First-principles data

CuRa4O5 (space group Immm) by r2SCAN+rVV10 → ΔEf -2.29 eV/atom
AlNiMn2 (space group I-4m2) by r2SCAN+rVV10 → net magnetization 0.22 Bohr magnetons per atom
Rb3NiO6 (space group C2/c) by r2SCAN+U → ΔEf -1.07 eV/atom
nitrogen dioxide (space group Cm) by r2SCAN+D4 → ΔEf -0.13 eV/atom
VRbF3 (space group P6_3/mmc) by r2SCAN+U → ΔEf -2.98 eV/atom
Ni3LiH4 (space group I4/mmm) by DFT-r2SCAN (remark: the magnetic order is undecided) → net magnetization 0.00 Bohr magnetons per atom
(NH4)2B4O7·H2O (space group C2) by DFT-HSE06 → theoretical minimum vertical gap between the valence and conduction bands 5.31 eV
HgCuCaF7 (space group R-3) by DFT-PBEsol → W (frontier d-orbital bandwidth) 0.37 eV, dominant hopping parameter t for the frontier d bands 0.057 eV, variation in orbital energy among the frontier d orbitals 0.00 eV
Ta6Si3B (space group P63/mcm) by DFT-r2SCAN → ΔEf -0.23 eV/atom
mullite-type Al4Bi2O9 by DFT-HSE06 → volume 11.9 Å3/atom; vs measured: volume 11.91 Å³/atom (300 K, diffraction)
copper selenate (space group P2_1/m) by DFT-HSE06 → theoretical minimum vertical gap between the valence and conduction bands 3.80 eV
Fe3Co6S8 (space group R-3m) by DFT-PBE → net magnetization 0.00 Bohr magnetons per atom
cobalt dioxide (space group Pnma), double counting: following, kelvin: 600 by PBEsol+DMFT at 600 K, paramagnetic → DMFT-calculated electronic gap of the paramagnet 0.0 eV, m*/m_DFT from DMFT 1.6, Sommerfeld coefficient γ per formula unit from DMFT 10.4 mJ/(mol K²), largest long-lived local moment along one axis in paramagnetic DMFT 0.4 μB, largest equal-time local moment along one axis in DMFT 1.52 μB
Pt2FeLi (space group P4/mmm) by DFT-PBE → ΔEf -0.41 eV/atom
CsScCl3 (space group P63/mmc) by r2SCAN+rVV10 → mass density 3.42 g cm⁻³, energy above the convex hull of competing phases 22 meV atom⁻¹, atomization energy per atom 4.14 eV/atom
Eu2HIF2 (space group P-3m1) by DFT-r2SCAN → volume 20.0 Å3/atom